In₆S₇ (space group No. 11), +1.6% uniaxial strain along [010], other dimensions held by HSE => theoretical band gap 0.88 eV; vs observed: unstrained In6S7 (P21/m): band gap 0.75 eV (intrinsic dark conductivity)
K₂Ti₄O₉ (space group No. 12), +2.4% uniaxial strain along [010] by HSE => theoretical band gap 4.84 eV; vs observed: unstrained K2Ti4O9 (C2/m): band gap 3.54 eV (optical absorption edge)
H2MgF4 (space group C2/m) by r2SCAN+D3(BJ) => theoretical band gap 7.62 eV
C₆H₁₂S₂ (space group No. 2), at 0.5 GPa by GW (G0W0@HSE06) => theoretical band gap 5.20 eV
BaRh₃Zn₂ (space group No. 191) by HSE => theoretical band gap 0.00 eV
1T-PtS₂, +1.12% shear strain between [1-100] and [0001] by rMGGAC => theoretical band gap 1.12 eV; vs observed: unstrained PtS2 (P-3m1): band gap 0.95 eV (layer-type structure)
AlB₄N₅ (space group No. 119) by RS-DDH => theoretical band gap 5.32 eV
BaLiBi (space group No. 194), +3.6% shear strain between [0001] and [1-100] by QSGW => theoretical band gap 1.11 eV
FeCoPd₆ (space group No. 123), -0.75% biaxial strain in the (001) plane by HSE03 => theoretical band gap 0.00 eV
ScSi₂ (space group No. 141) by DFT-LDA => theoretical band gap 0.00 eV
La3In4Ge2 (space group C2/m) by HSEsol => theoretical band gap 0.00 eV
ordered AlP₀.₆As₀.₄ (space group No. 5), on the lattice of Ga5P3As2 by HSE06@PBE => theoretical band gap 2.16 eV
La₄BiSbSe₂ (space group No. 10) by HISS => theoretical band gap 0.00 eV
Ta3VCo2 (space group Fmm2), +1.5% uniaxial strain along [001], other dimensions held by DFT-LDA => theoretical band gap 0.00 eV
ordered Ir₂Mg₀.₅Zn₀.₅Hf (space group No. 139) by WC => theoretical band gap 0.00 eV
LaAg₂SbO₂Se₂ (space group No. 99) by PBE0 => theoretical band gap 1.26 eV